Computed values

TaMoS₂Se₂ (space group P3m1), ε_biax = -0.75% in the (0001) plane by LDA → DOS near E_F (about ±0.2 eV) 0.428 states/eV per atom
Ba₂GaTaO₆ (space group P4/mmm), ε_biax = +1.2% in the (100) plane by PBE+rVV10L → E_strained − E_unstrained 2.977 meV atom⁻¹, mean in-plane stress (negative in compression) 3.173 GPa
KO₃Cl (space group Pnma) by GLLB-SC → m_e* 3.23 m_0
Lu₂GaAlO₆ (space group R3) by GGA-PBEsol (remark: without LO-TO splitting) → highest-frequency Γ mode without LO–TO splitting 690 cm⁻¹
Mn₂VSbTe₅, free-standing 2D crystal by MS2 → magnetic moment 1.30 μB/atom
hexagonal ZnSe by Stillinger-Weber (force field) → cell volume per atom 22.8 Å³ per atom [measured: volume = 22.39 Å³/atom (diffraction)]
GaAl₂P₂Sb (space group Imm2) by HSE06@PBE → computed direct gap E_g,dir 1.466 eV
Ga6PAs2Sb3 (space group Pm) by GGA-PBEsol → cell volume per atom 25.1 Å³ per atom